{"compound": "Hf4C3Se", "space_group": "Cmmm, no. 65", "method": "r²SCAN", "average volume per atom [Å^3/atom]": 14}
{"compound": "Ni4Ru", "space_group": "Immm, no. 71", "method": "vdW-DF2", "average volume per atom [Å^3/atom]": 12}
{"compound": "HgGeSe", "space_group": "Pmn21, no. 31", "method": "PBEsol", "average volume per atom [Å^3/atom]": 25}
{"compound": "AuNi4Tb", "space_group": "F-43m, no. 216", "method": "PBEsol", "average volume per atom [Å^3/atom]": 13}
{"compound": "Cu2GaAlS4", "space_group": "Ama2", "method": "MACE-MPA-0 (machine-learned potential)", "average volume per atom [Å^3/atom]": 19}
{"compound": "Au8Li3", "space_group": "C2/m, no. 12", "method": "PBEsol", "average volume per atom [Å^3/atom]": 16}
{"compound": "Hg2Mg3SeTe4", "space_group": "R3m, no. 160", "method": "HSE06", "average volume per atom [Å^3/atom]": 33}
{"compound": "Pt5Ni3Si4", "space_group": "I-42m, no. 121", "system": "I-42m order with 75% unlike pairs", "method": "r²SCAN", "average volume per atom [Å^3/atom]": 14}
{"compound": "nickel tantalate", "space_group": "Cmmm, no. 65", "method": "r²SCAN", "remark": "not the ground state", "average volume per atom [Å^3/atom]": 11, "measured": "NiTa2O6 (P42/mnm): volume = 11.33 Å³/atom (diffraction)"}
{"compound": "Co5Pd4Fe4", "space_group": "I4/m, no. 87", "method": "PET-OMat-S (machine-learned potential)", "average volume per atom [Å^3/atom]": 13}
{"compound": "HfZr2S5Te", "space_group": "P1", "system": "P1 order with 56% unlike pairs", "method": "HSE06+D3", "average volume per atom [Å^3/atom]": 25}
{"compound": "Ni2CoAl3", "space_group": "P3m1", "method": "mBEEF", "average volume per atom [Å^3/atom]": 13}
{"compound": "alpha-CF4", "space_group": "C2/c", "system": "at 8 GPa", "method": "HSE06+D3", "average volume per atom [Å^3/atom]": 10, "measured": "CF4 (C2/c) at ambient pressure: volume = 13.28 Å³/atom (diffraction)"}
{"compound": "Cu4PbSrO6", "space_group": "C2/m, no. 12", "method": "GAM", "average volume per atom [Å^3/atom]": 15}
{"compound": "Co2MoHf3Ge3", "space_group": "Amm2, no. 38", "method": "PBEsol", "average volume per atom [Å^3/atom]": 15}
{"compound": "AgMn4C2As", "space_group": "P-6m2, no. 187", "method": "vdW-DF-cx", "average volume per atom [Å^3/atom]": 11}